Simulation summary

HSE06 gives a neutral Cu interstitial in Ga5As4Sb (I-4m2) (30-atom cell, from the pure elements) (remark: doubtful: it includes the strain energy of another functional's geometry) a formation energy of 1.9 eV.
OFR2 predicts that a (110)-oriented TiRhCoZn surface (No. 216) (8.3 Å film) has a density of states within about 0.2 eV of the Fermi level of 0.617 states/eV per atom.
MS2 gives Ba2HfZrO6 (Fm-3m) a computed band gap of 3.7 eV.
r2SCAN gives ZrMoSi (No. 62) a volume of 17 Å³/atom.
LDA gives Co$_{3}$Ag (No. 59) a density of states within about 0.4 eV of the Fermi level of 1.247 states/eV per atom, a spin polarisation near the Fermi level of -72.88 % and a largest spin moment on one atom of 1.664 μB.
HSE06 gives AgIn$_{3}$P$_{2}$Te$_{2}$ (No. 115) a computed widest gap near the Fermi level of 0.725 eV and a computed gap between filled and empty levels of 0.725 eV.
SevenNet-l3i5 (machine-learned potential) gives Sc$_{3}$AgRh$_{2}$Ge$_{3}$ (No. 38) (remark: doubtful: the cell and its end members may not have kept one structure) an energy of mixing from ScRhGe and ScAgGe in the P-62m structure of 14.16 meV/atom.
optPBE-vdW predicts that a neutral Ge-on-Ag antisite (site 3 of 3) in Sr2Ag4SnGe3 (P-4m2) (30-atom cell) has a density of states within about 0.4 eV of the Fermi level of 0.396 states/eV per atom.
PBEsol gives a (010)-oriented FeTa$_{2}$O$_{6}$ surface (No. 12) (5.6 Å film) a surface energy of 1.0 J/m2.
HSE06 gives a neutral In vacancy (site 5 of 5) in In5GaP5Sb (Pmm2) (24-atom cell) (remark: doubtful: the moment doesn't fit the electron count, so bands are partly filled on this k-mesh) a computed gap between filled and empty levels of 0.000 eV, a net spin moment of the cell of 1.75 μB, a largest spin moment on one atom of 0.400 μB and a computed widest gap near the Fermi level of 0.218 eV.
HISS gives Ti$_{5}$MnIr$_{6}$ (No. 10) (remark: not the ground state) a computed band gap of 0.0 eV.
PBEsol+SOC gives a (0001)-oriented slab of Co (about 10 Å thick, with Ir for the outermost Co) a net magnetic moment of 1.0 μB/atom.
PBEsol gives the (010) surface of La2ZnSi (P21/m) (6.2 Å film) a surface energy of 1.1 J/m2.
r2SCAN+rVV10 predicts that VMoO5 (P4/n) has a lattice constant a of 6.534 Å. As measured, VMoO5 (P4/n) has a = 6.608, c = 4.265 Å (diffraction).
HSE06 gives Ti2N2O (Cmc21) a mean electron effective mass of 0.85 m_e.
PBEsol predicts that a (100)-oriented V$_{2}$PtSi$_{2}$ surface (No. 127) (12.4 Å film) has a work function of 4.2 eV.
r2SCAN+SOC gives YPt$_{2}$In (No. 11) (remark: doubtful: it includes the strain energy of another functional's geometry) a formation energy of -1.0 eV/atom.
HSE06 gives a neutral Al vacancy in GaAlS2Se (Cm) (30-atom cell) a computed widest gap near the Fermi level of 1.410 eV, a computed gap between filled and empty levels of 0.000 eV and a largest spin moment on one atom of 0.163 μB.
HSE06 gives a (11$\bar{2}$0)-oriented MgCuP surface (No. 186) (9.9 Å film) (remark: doubtful: the cells may differ in a second way, such as a distortion that only some of them made, so their differences needn't come from the stated change) a surface energy of 0.7 J/m2.
r2SCAN predicts that a neutral Ti vacancy (site 3 of 3) in Ti5Te (Cmmm) (36-atom cell) has a mean outward shift of the defect site's first shell of neighbours of -0.025 Å and a largest shift of a host atom of 0.181 Å.
HISS gives YNiGa$_{2}$ (No. 63) an elastic Debye temperature of 359.8 K.
HSE06 predicts that a (10$\bar{1}$1)-oriented La$_{2}$CuAl$_{6}$Si$_{4}$ surface (No. 166) (10.8 Å film) has a computed band gap of 0.0 eV.
MACE-MPA-0 (machine-learned potential) predicts that a neutral Al interstitial in In4AlN5 (Cm) (30-atom cell, from the pure elements) has a formation energy of 1.1 eV.
MS-B86bl gives CuAuO$_{2}$ (No. 98) a density of states within about 0.4 eV of the Fermi level of 0.466 states/eV per atom.
HSE06 gives the point defect $\mathrm{P_{As}}$ in BaPt$_{2}$As$_{2}$ (No. 139) (1 in 10) a density of states within about 0.4 eV of the Fermi level of 0.379 states/eV per atom.
r2SCAN gives CaNiPN (P4/nmm) a density of states within about 0.2 eV of the Fermi level of 0.378 states/eV per atom.
MACE-MPA-0 (machine-learned potential) predicts that Ba$_{4}$ZrTaRu$_{2}$O$_{12}$ (No. 166) has a formation energy of -2.6 eV/atom.
SevenNet-l3i5 (machine-learned potential) gives a neutral Sr vacancy (12-fold site) in Sr3Mg2Au4Ga2 (P-3m1) (33-atom cell, from the pure elements) a formation energy of 2.5 eV.
r2SCAN+SOC predicts that Sn substituting for In in Ba2SrIn (P4/mmm) (10% Sn) has a density of states within about 0.4 eV of the Fermi level of 0.997 states/eV per atom.
SevenNet-l3i5 (machine-learned potential) predicts that Pb$_{2}$SnSTe$_{2}$ (No. 164) has a formation energy of -0.4 eV/atom.
r2SCAN predicts that Ni$_{4}$Zn (No. 87) has a net magnetic moment of 0.4 μB/atom.
HSE06 predicts that a (10$\bar{1}$0)-oriented NaN$_{3}$ surface (No. 166) (6.3 Å film) has an electron affinity of 2.3 eV.